DFT results

r2SCAN meta-GGA predicts that PdVO2 (R-3m) has a highest magnetic moment on any atom of 1.32 μB, a net magnetization of 0.00 T, a magnitude of the spin polarization at the Fermi level of 0.00 % and a FM stabilisation energy against the most favourable competing order of -46 meV per magnetic atom.

Boltzmann equation in PET-MAD, on a structure that the potential relaxed and DFT didn't predicts that Zn2TaN3 (Imm2, #44) (temperature: 300) has a Tr(κ_L)/3 at 300 K (BTE, ML interatomic potential) of 44.40 W/(m K), a BTE-calculated κ_latt in the direction of easiest heat flow at 300 K (ML interatomic potential) of 55.13 W/(m K), a LTC in the most thermally resistive direction at 300 K from the phonon Boltzmann equation with MLIP force constants of 37.03 W/(m K), a ratio of largest to smallest principal lattice thermal conductivity at 300 K from the phonon Boltzmann equation with a machine-learnt potential of 1.49, a mean phonon thermal conductivity κ_ph at 300 K for isotopically pure material (Boltzmann transport, machine-learned force field) of 48.43 W/(m K) and a mean relative phonon linewidth at 300 K (BTE, machine-learning potential) of 0.59 %.

r2SCAN+D4 predicts that AcSb2S (Cmcm, #63) has a magnetic moment of 0.00 μB per atom.

r2SCAN meta-GGA gives Cr2Rh4Ga2Al5 (R-3m, #166) a volume per atom of 14.3 Å3/atom.

r2SCAN+rVV10 predicts that Mg2CuAgSb2 (I-4c2, #120) has a magnetic moment of 0.00 μB per atom.

r2SCAN+rVV10 predicts that Na3SbTe3 (R3c, #161) has a magnetic moment of 0.00 μB per atom.

r2SCAN meta-GGA gives Ni2H (Pnnm, #58) a magnetic moment of 0.24 μB per atom.

r2SCAN meta-GGA predicts that Cs2LaReN4 (P21, #4) has a magnetic moment of 0.00 μB per atom.

phonons alone in r2SCAN, at 300 K predicts that Ca8Pd7Ag (Pm-3m, #221) (spin-orbit: if heavy) has a ρ_ph(300 K) from r2SCAN with any SOC correction of 10.89 uOhm cm and a r2SCAN electron mean free path at 300 K, including any spin-orbit correction of 20.0 nm.

r2SCANh predicts that MgWO4 (C2, #5) has a low-frequency dielectric constant of 16.8. As measured, MgWO4 (P2/c) has a static permittivity of 18 (298 K, component eps11, 5-500 kHz).

DD-r2SCANH with spin-orbit coupling gives SrCdO2 (R-3m, #166) a calculated E_g of 4.39 eV.

r2SCAN+U predicts that La2CuAlO6 (R-3, #148) has a compression modulus of 181 GPa.

r2SCAN+rVV10 predicts that sulvanite-type Cu3VTe4 (temperature: 300) has a phonon thermal conductivity κ_ph in the direction where it is highest, from the Boltzmann equation with r2SCAN at 300 K of 6.91 W/(m K), a lattice contribution to the thermal conductivity at 300 K (directional average, single isotope per element, r2SCAN + BTE) of 7.06 W/(m K), a relative weight of four-phonon processes in the scattering of heat-conducting phonons at 300 K (r2SCAN Boltzmann transport) of 11.9 %, a phonon mean free path at which the normalized cumulative κ_L reaches 0.5 (BTE with r2SCAN, T = 300 K) of 109.6 nm, an a-axis lattice thermal conductivity at 300 K (r2SCAN, phonon BTE) of 6.91 W/(m K) and a b-axis lattice thermal conductivity at 300 K from the Boltzmann transport equation with r2SCAN of 6.91 W/(m K).

r2SCAN+rVV10 predicts that NF3(100) (I-43m, #217) (another cut of the same face) has a γ_surf of 0.09 J/m^2.

r2SCAN meta-GGA gives Sn5GeSi2 (I-4) a shear modulus of 36 GPa and an elastic modulus of 88 GPa.

r2SCAN+U with the gap of HSE06, with independent particles predicts that Nb2VO4 (Pnnm, #58) (gap: HSE06, wavelength: 292, period: 80, width: 24, height: 120) has an index of refraction of the film at 292 nm of 2.93 and an imaginary part of the film's refractive index at 292 nm of 1.77.

HSE06 hybrid DFT predicts that chalcopyrite MgSiP2 has a calculated E_g of 1.96 eV. In experiments on MgSiP2 (I-42d), the band gap is 2.34 eV (chalcopyrite, UV-vis-NIR transmittance).

HSE06 hybrid DFT gives Au3Ge5P6 (I-43m) a calculated E_g of 0.84 eV.

DFT (PBEsol) predicts that CoBO3 (R-3c, #167) (temperature: 300) has a κ_L in the highest-conductivity direction (BTE, PBEsol, 300 K) of 59.86 W/(m K), a directionally averaged isotopically pure lattice thermal conductivity κ_lat at 300 K from the Boltzmann transport equation with the PBEsol functional of 59.02 W/(m K), a PBEsol-BTE ratio of four-phonon to total scattering for heat-transporting modes at T = 300 K of 2.5 %, a MFP above which phonons contribute half of κ_L at 300 K from the Boltzmann transport equation with PBEsol of 93.4 nm, a phonon thermal conductivity in the a direction at 300 K from the BTE with PBEsol force constants of 59.86 W/(m K) and a PBEsol phonon thermal conductivity in the b direction at 300 K from Boltzmann transport theory of 59.86 W/(m K).

r2SCAN+rVV10 gives Hf3Bi (P42/n, #86) a formation energy of -0.12 eV atom⁻¹.

r2SCAN+rVV10 predicts that MgAs4 (P41212, #92) (temperature: 300) has a phonon thermal conductivity along the c axis at 300 K from r2SCAN Boltzmann transport calculations of 2.84 W/(m K).

r2SCAN+rVV10 predicts that Cs2Si2Te2Se3 (P213, #198) has a magnetic moment of 0.00 μB per atom.

r2SCAN+U predicts that LiNiAsO4 (Imma, #74) has a highest magnetic moment on any atom of 1.70 μB, a net magnetization of 0.00 T and a FM stabilisation energy against the most favourable competing order of -11 meV per magnetic atom.

r2SCAN+rVV10 gives In2GaAlSiTe4 (P-3m1, #164) a mass density of 5.07 g/cm3, a ΔE vs. competing phases of 31 meV per atom and a cohesive energy (E_coh) of 3.35 eV atom⁻¹.